DFT results

At the HSE06 hybrid DFT level, alpha-PbO2-type germanium dioxide shows a volume of 9.1 Å³ per atom. Measurements on GeO2 (P42/mnm) find a volume of 9.20 Å³/atom (diffraction).
At the r2SCAN+rVV10 level, K2Cu4Si3Te9 in Im-3 shows a volume of 31.6 Å³ per atom.
At the r2SCAN+rVV10 level, Fe(OH)F in R3m shows a volume of 10.4 Å³ per atom.
According to r2SCAN+rVV10, monoclinic Dy$_2$MgTiO$_6$ in No. 14 has a volume of 11.1 Å³ per atom.
At the r2SCAN+rVV10 level, orthorhombic LiPtSbS$_2$ in No. 29 shows a volume of 19.2 Å³ per atom.
At the r2SCAN meta-GGA level, BaSr4Ti8Sn3O24 in Pmm2 shows a volume of 13.2 Å³ per atom.
At the r2SCAN+U level, NiCo2(AsO4)2 in C2/m shows a volume of 10.7 Å³ per atom.
According to r2SCAN meta-GGA, Hf3Ti in P63/mmc has a volume of 21.1 Å³ per atom.
At the r2SCAN+rVV10 level, tetragonal Pb$_3$MgSe$_2$S$_2$ in No. 139 shows a volume of 25.7 Å³ per atom.
According to r2SCAN meta-GGA, CuZn2GaS4 in P2221 has a volume of 19.1 Å³ per atom. Experiment gives CuZn2GaS4 (I-42m) a volume of 19.03 Å³/atom (299 K, diffraction).
At the r2SCAN meta-GGA level, rhombohedral Li$_2$YScSe$_2$S$_2$ in No. 166 shows a volume of 20.5 Å³ per atom.
According to r2SCAN meta-GGA, hexagonal YMnCo$_4$ in No. 186 has a volume of 14.0 Å³ per atom.
According to r2SCAN meta-GGA, cubic Co$_3$Ni in No. 221 has a volume of 10.7 Å³ per atom.
According to r2SCAN meta-GGA, tetragonal Ru$_2$Si in No. 139 has a volume of 12.8 Å³ per atom.
According to DFT (PBEsol), LiPt2Al4 in R-3m has a volume of 15.2 Å³ per atom.
At the r2SCAN+rVV10 level, NbW5B3 in Ima2 shows a volume of 12.4 Å³ per atom.
According to r2SCAN+D4, Cu4Zn3As2 in I4/mmm has a volume of 14.0 Å³ per atom.
At the r2SCAN+rVV10 level, hexagonal InSiPS in No. 186 shows a volume of 23.1 Å³ per atom.
At the r2SCAN+rVV10 level, tetragonal Nb$_4$SnTe in No. 99 shows a volume of 20.1 Å³ per atom.
According to r2SCAN+rVV10, cubic LiNiGa$_2$ in No. 225 has a volume of 12.3 Å³ per atom.
At the r2SCAN meta-GGA level, Ga5Al7O16 in R3m shows a volume of 10.8 Å³ per atom.
At the r2SCAN+U level, orthorhombic TiNb$_2$V$_2$O$_6$ in No. 63 shows a volume of 10.8 Å³ per atom.
According to r2SCAN+U, Lu4HfTi3O14 in Cm has a volume of 11.9 Å³ per atom.
At the r2SCAN meta-GGA level, monoclinic boron oxide in No. 9 shows a volume of 7.1 Å³ per atom. As measured, B2O3 (P3121) has a volume of 9.05 Å³/atom (diffraction).